cubic TaCu$_{3}$ [No. 221], on the lattice of VCu3
functional: HSE12
remark: without LO-TO splitting
highest zone-center phonon: 166 cm⁻¹

CdCu2Zn2Se5 [R3m]
functional: GGA-PBEsol
remark: without LO-TO splitting
highest zone-center phonon: 217 cm⁻¹

rhombohedral Pt$_{3}$Cu$_{2}$ [No. 166]
functional: HSE
remark: without LO-TO splitting
highest zone-center phonon: 229 cm⁻¹

rhombohedral TiTa$_{4}$ [No. 166]
functional: LDA
remark: without LO-TO splitting
highest zone-center phonon: 203 cm⁻¹

tetragonal Ga$_{4}$AsPSb$_{2}$ [No. 82], +1.5% uniaxial strain along [100], other dimensions held
functional: HSE
remark: without LO-TO splitting
highest zone-center phonon: 338 cm⁻¹

B1 ZnO, +0.5% uniaxial strain along [001]
functional: PET-OMat-S (machine-learned potential)
remark: without LO-TO splitting
highest zone-center phonon: 219 cm⁻¹
experimental value: ZnO (P63mc): highest zone-centre phonon = 552 cm⁻¹ (the silent B1 mode, at 10 K, by inelastic neutron scattering, on a single crystal)

rhombohedral LaPdAu$_{2}$ [No. 160]
functional: r²SCAN
remark: without LO-TO splitting
highest zone-center phonon: 162 cm⁻¹

tetragonal Ti$_{3}$Pd$_{5}$ [No. 123], +1.5% biaxial strain in the (001) plane
functional: MACE-MPA-0 (machine-learned potential)
remark: without LO-TO splitting
highest zone-center phonon: 224 cm⁻¹

cubic Fr$_{2}$MoCuI$_{6}$ [No. 225], at 1.5 GPa
functional: BEEF-vdW
remark: not the ground state; without LO-TO splitting
highest zone-center phonon: 160 cm⁻¹

hexagonal YZr$_{3}$ [No. 187]
functional: GGA-PBEsol
remark: without LO-TO splitting
highest zone-center phonon: 165 cm⁻¹

trigonal ScIn$_{2}$N$_{3}$ [No. 164], -1.5% biaxial strain in the (0001) plane
functional: GGA-PBEsol
remark: without LO-TO splitting
highest zone-center phonon: 602 cm⁻¹

hexagonal BiHBr$_{2}$ [No. 194]
functional: rVV10
remark: without LO-TO splitting
highest zone-center phonon: 729 cm⁻¹